We ran DFT-HSE06 on CdNiC$_{6}$N$_{6}$ in No. 225 and found that its computed energy band gap is 5.2 eV.

We ran MS1 on C6H16Al2Cl4N2 in P-1 (+1% uniaxial strain along [010], other dimensions held) and found that its computed energy band gap is 6.4 eV.

We ran DFT (LDA) on In$_{3}$Pu in No. 221 (remark: not the ground state) and found that its computed energy band gap is 0.0 eV.

When Ga$_{2}$ZnIr$_{2}$Co$_{2}$Fe in No. 99 is calculated with PBEsol+DMFT, the computed energy band gap is 0.0 eV.

When K3AsS4 in I-43m (on the lattice of Rb3AsS4) is calculated with MN12-SX, the computed energy band gap is 3.0 eV.

We ran rev-vdW-DF2 on AlFe$_{4}$Hf$_{3}$ in No. 166 and found that its computed energy band gap is 0.0 eV.

When Cu2Sn2Te3 in P21/c (at 2 GPa) is calculated with DFT-HSE06, the computed energy band gap is 0.0 eV.

We ran MGGAC on Al$_{3}$Rh$_{4}$Mg in No. 139 and found that its computed energy band gap is 0.0 eV.

When CdO in Fm-3m (-0.8% biaxial strain in the (001) plane) is calculated with MGGAC, the computed energy band gap is 0.3 eV. Experiment gives unstrained CdO (Fm-3m) a band gap of 0.84 eV (100 K, thermoreflectance).

We ran WC on Re$_{2}$Cr$_{5}$ in No. 139 and found that its computed energy band gap is 0.0 eV.

When C$_{14}$H$_{6}$Br$_{2}$O$_{2}$ in No. 2 (P = 8 GPa) is calculated with r²SCANh, the computed energy band gap is 1.6 eV.

When CoMnCaBaO$_{5}$ in No. 139 (+1% uniaxial deformation along [001]) is calculated with DFT-r2SCAN, the computed energy band gap is 0.0 eV.

When SC16 AlAs (lattice fixed to that of GaAs) is calculated with PBE0, the computed energy band gap is 1.7 eV. Measurements on unstrained AlAs (F-43m) find a band gap of 2.23 eV (4 K).

When CuNa$_{2}$F$_{4}$ in No. 14 is calculated with DFT-HSE06, the computed energy band gap is 4.9 eV.

When CoLi$_{5}$SeO$_{2}$ in No. 123 is calculated with evGW0@r²SCAN, the computed energy band gap is 1.2 eV.

When NaCdF3 in Pm-3m is calculated with evGW0@r²SCAN, the computed energy band gap is 6.3 eV.

We ran DFT-PBEsol on Pb$_{5}$S$_{2}$SeTe$_{2}$ in No. 107 (biaxially strained by +3% in the (110) plane, cell otherwise fixed) and found that its computed energy band gap is 0.6 eV.

We ran DFT-HSE06 on AgNbHf in No. 107 (lattice fixed to that of HfZrAg) and found that its computed energy band gap is 0.0 eV.

When AlAgMgSe$_{3}$ in No. 8 (-2% uniaxial deformation along [010]) is calculated with DFT-HSE06, the computed energy band gap is 1.8 eV.

We ran DFT-HSE06 on Ru$_{5}$AgCo$_{4}$ in No. 123 and found that its computed energy band gap is 0.0 eV.

We ran SG4 on HfZr2S2Te4 in Cm (+2.4% biaxial strain in the (001) plane, other dimensions held) and found that its computed energy band gap is 0.0 eV.

When TaGa$_{2}$SbO$_{8}$ in No. 65 is calculated with r²SCAN0, the computed energy band gap is 4.6 eV.

When A15 AlNb$_{3}$ (-1.5% uniaxial deformation along [001]) is calculated with DFT-HSE06, the computed energy band gap is 0.0 eV. Experiment gives unstrained AlNb3 (Pm-3n) a band gap of 0 eV (a metal, no gap).

When AlTaN2O in P4mm (at 10 GPa) is calculated with WC, the computed energy band gap is 0.9 eV.

When Rb2MnF6 in P63mc (spins ferromagnetic) is calculated with evGW0@r²SCAN, the computed energy band gap is 8.0 eV.

When NiRu$_{2}$Ge$_{2}$ in No. 107 is calculated with WC, the computed energy band gap is 0.0 eV.

We ran r²SCAN-L on Pd$_{2}$ZrMg in No. 107 and found that its computed energy band gap is 0.0 eV.

We ran B3PW91 on CCl$_{3}$F$_{3}$Sn in No. 12 and found that its computed energy band gap is 5.7 eV.

We ran revTPSS on PtBaSi$_{3}$ in No. 107 (-1.5% equibiaxial strain in (001)) and found that its computed energy band gap is 0.0 eV. Measurements on unstrained PtBaSi3 (BaNiSn3 type, I4mm) find a band gap of 0 eV (a metal, no gap).

When Fe4CoPd2Ni in I4/mmm (+1.2% biaxial strain in the (001) plane) is calculated with DFT-PBEsol, the computed energy band gap is 0.0 eV.

When tetragonal WBaO$_{4}$ (-1.2% uniaxial deformation along [001]) is calculated with mBEEF, the computed energy band gap is 5.2 eV.

We ran rVV10 on C5H4N2O2 in P21/m (at 1 GPa) and found that its computed energy band gap is 2.7 eV.